Simulation summary

Crystal, Symmetry, Case, Method, Result, observed
rutile FeF2, "P42/mnm, No. 136", sheared by +1.12% between the [110] and [001] axes, GGA-PBE, maximum site-projected spin moment 3.313 μB; energy difference ΔE with respect to the unstrained lattice 0.159 meV per atom; shearing stress (τ) 0.359 GPa, "unstrained FeF2 (rutile, P42/mnm): ordered moment = 3.93 μB (single crystal, for Fe, high-energy nonresonant magnetic x-ray diffraction)"
VFeP2S6, "C2, No. 5", +1% equibiaxial strain in (001), rVV10, maximum site-projected spin moment 2.990 μB; energy difference ΔE with respect to the unstrained lattice 1.744 meV per atom; mean in-plane stress σ∥ (positive = tensile) 1.413 GPa, -
KMgFeF6, "Imma, No. 74", -, r2SCAN meta-GGA, maximum site-projected spin moment 4.280 μB, -
Cr2F5, "C2/c, No. 15", -, GGA-PBE, maximum site-projected spin moment 3.613 μB, "ordered moment = 2.66 μB (for Cr, 2 K, neutron powder diffraction)"
Y2CoMnO6, P-6m2, -, GGA-PBE, maximum site-projected spin moment 3.552 μB, -
Ba2NdPaO6, "Fm-3m, No. 225", -, r2SCAN meta-GGA, maximum site-projected spin moment 2.878 μB, -
HfVTi2O8, P422, on the lattice of HfZrTi2O8, GGA-PBE, maximum site-projected spin moment 1.082 μB, -
Hg3Ni3B4O12, "R3, No. 146", -, PBE+U, maximum site-projected spin moment 1.810 μB, -
VSnS4, P-3m1, -, DFT-LDA, maximum site-projected spin moment 1.013 μB, -
Ba3CoCrO6, R-3c, -, PBE+U, maximum site-projected spin moment 2.950 μB, -
Ag5MnF8, P-1, -, PBE+U, maximum site-projected spin moment 3.880 μB, -
Zr9Fe2Sb4, "P4/mbm, No. 127", -, GGA-PBE, maximum site-projected spin moment 1.170 μB, -
La2MnSnO6, "C2/m, No. 12", +2% uniaxial strain parallel to [100], AM05, maximum site-projected spin moment 4.397 μB, -
CsVMo2O8, "P-3m1, No. 164", -, r2SCAN meta-GGA, maximum site-projected spin moment 1.591 μB, -
ScNiO3, "P4mm, No. 99", same cell size and shape as ScFeO3, GGA-PBEsol, maximum site-projected spin moment 0.659 μB, -
CoSO4, "Cmcm, No. 63", at 4.5 gigapascals, HSE06 hybrid DFT, maximum site-projected spin moment 2.618 μB, "CoSO4 (CrVO4 type, Cmcm) at ambient pressure: ordered moment = 3.3 μB (for Co)"